Rb2Cr4O9 (P42/m); DFT (r2SCAN); maximum spin magnetic moment on a single atom: 2.020 Bohr magnetons
Ag6TiCr2F18 (P-3m1); PBE+U; enthalpy of formation: -2.26 eV per atom
WC-type NbN (P-6m2), +2% biaxial strain in the (0001) plane; LDA+SOC; DOS near EF (about ±0.2 eV): 0.140 states/eV per atom
CsCl-type TiRu; DFT (PBEsol); cell length a: 3.047 Å; ρ: 8.746 g/cm^3; avg. NN distance rNN: 2.638 Å [experiment: a = 3.06 Å (CsCl type)]
ordered Hf0.5Zr0.5MoN2 (Pmm2), Pmm2 order with 62% unlike pairs; revPBE (remark: doubtful: it includes the strain energy of another functional's geometry); E − E(Pmm2 order, 46% unlike pairs): -142.9 meV per atom
BaAl2HfO6 (P4/mmm), at 2.5 GPa; HSE06@PBE; computed lowest direct band-gap energy E_dir: 4.363 eV
ordered Bi2S0.5Se2.5, atomically thin sheet; DFT (PBEsol); enthalpy of formation: -0.36 eV per atom
NiAs-type MoN (P6_3/mmc), -1.5% uniaxial strain along [1-100]; MACE-MPA-0 (machine-learned potential); volume: 9.9 Å³ per atom [experiment: unstrained MoN (P63mc): volume 10.01 Å³/atom (diffraction)]
Sc2AlN3 (P-3m1), +1% uniaxial strain along [1-100]; MACE-MPA-0 (machine-learned potential); energy difference ΔE with respect to the unstrained lattice: 1.116 meV per atom; applied uniaxial stress (σ > 0 for tension): 3.383 GPa
cubic LaFeO3; DFT (PBE); cell length a: 3.880 Å; ρ: 6.900 g/cm^3; avg. NN distance rNN: 2.101 Å; shortest O–neighbor distance in the first coordination shell: 1.940 Å; longest O–X distance (X = first-shell neighbor): 1.940 Å [experiment: LaFeO3 (orthorhombic perovskite, Pbnm setting, Pnma): density 6.656 g/cm³ (X-ray density)]
MnNb2O6 (P4_2/mnm), +1.6% uniaxial strain along [110]; DFT (PBEsol); net magnetization: 0.56 μB/atom
rock-salt GeC (Fm-3m); PET-OMAD-S (machine-learned potential) (remark: doubtful: it includes the strain energy of another functional's geometry); E − E(Imm2): 280.3 meV per atom
MgZn3O4 (Cm), +4.5% biaxial strain in the (001) plane, other dimensions held; rigid-ion Morse (force field); energy difference ΔE with respect to the unstrained lattice: 40.54 meV per atom; average in-plane normal stress (+ tensile, − compressive): 11.07 GPa
ScBN2 (Pmm2), on the lattice of AlBN2; vdW-DF2; DOS near EF (about ±0.2 eV): 0.171 states/eV per atom
Nb2CN (P3m1), +2.4% uniaxial strain along [1-100]; PET-OMat-S (machine-learned potential) (remark: doubtful: it relaxed to a cell whose proportions differ from the given one's by over 8%); energy difference ΔE with respect to the unstrained lattice: 2.904 meV per atom; applied uniaxial stress (σ > 0 for tension): 2.604 GPa
rock-salt SnSb (Fm-3m), -1% uniaxial strain along [111]; DFT (PBE) (remark: doubtful); ⟨ε⊥⟩: 0.392 %
Mg3O2Te (P-3m1); WC; DOS near EF (about ±0.2 eV): 0.199 states/eV per atom
ordered Zr0.5Ti0.5Se2 (P-3m1); PBE+D3(BJ); enthalpy of formation: -1.22 eV per atom
RuNb4VN6 (P3m1); DFT (PBE); DOS near EF (about ±0.4 eV): 0.534 states/eV per atom
Mg3ZnO4 (P4/mmm), at 20 GPa; GW (G0W0 from PBE); computed bandgap energy: 5.48 eV
Cu3Ga3Sn2 (P4mm); DFT (PBE); enthalpy of formation: 0.09 eV per atom
Lu2Ni12P7 (P-6), +1.5% biaxial strain in the (0001) plane; DFT (PBEsol); DOS near EF (about ±0.4 eV): 0.530 states/eV per atom; energy difference ΔE with respect to the unstrained lattice: 5.343 meV per atom; average in-plane normal stress (+ tensile, − compressive): 4.389 GPa
cubic LaAlO3; DFT-LDA; enthalpy of formation: -3.66 eV per atom [experiment: La2Al2O6 (R-3c): formation enthalpy -3588 kJ/mol (298 K)]
AgCrO2 (C2/m), -3% biaxial strain in the (100) plane, other dimensions held; DFT (PBEsol); avg. NN distance rNN: 1.959 Å; shortest Ag–neighbor distance in the first coordination shell: 2.026 Å; longest Ag–X distance (X = first-shell neighbor): 2.026 Å
wurtzite GaN (P6_3mc); HSE06@PBE; computed bandgap energy: 2.94 eV [experiment: band gap 3.44 eV (direct)]
DyCo2SnGe (I4mm); PET-OMat-S (machine-learned potential); volume: 17.7 Å³ per atom
cubic SrSnO3 (Pm-3m), at 8 GPa; DFT (r2SCAN); volume: 12.9 Å³ per atom [experiment: SrSnO3 (Pnma) at ambient pressure: volume 13.13 Å³/atom (diffraction)]
GeBiSbTe4, atomically thin sheet, +1% uniaxial strain in its plane, at right angles to a shortest lattice vector; DFT (PBE); cell length a: 4.315 Å; unit-cell edge length b: 7.580 Å; avg. NN distance rNN: 3.010 Å; distance between the outermost atomic planes: 10.95 Å; shortest Te–neighbor distance in the first coordination shell: 2.977 Å; longest Te–X distance (X = first-shell neighbor): 3.263 Å
TiRhCoAl (Pmmm); PET-OMat-S (machine-learned potential); modulus of rigidity (Hill average): 65.03 GPa; VRH-averaged elastic modulus E: 173.4 GPa; Poisson's ratio νH in the Hill approximation: 0.333; polycrystalline P-wave velocity: 5.971 km/s; polycrystalline shear wave velocity: 2.987 km/s; elastic-constant Debye temperature TD: 419.2 K
VHfTaTe6 (P3m1); DFT-LDA (remark: doubtful: it includes the strain energy of another functional's geometry); enthalpy of formation: -0.47 eV per atom
CsCl-type RuSi (Pm-3m); DFT (PBEsol) (remark: doubtful); DOS near EF (about ±0.2 eV): 0.138 states/eV per atom
ordered Ta0.5Nb0.5Co2 (F-43m), -2.4% uniaxial strain along [001]; DFT (PBE); DOS near EF (about ±0.2 eV): 1.518 states/eV per atom; near-EF spin polarization: -11.87 %; maximum spin magnetic moment on a single atom: 0.251 Bohr magnetons; energy difference ΔE with respect to the unstrained lattice: 6.433 meV per atom; applied uniaxial stress (σ > 0 for tension): -6.618 GPa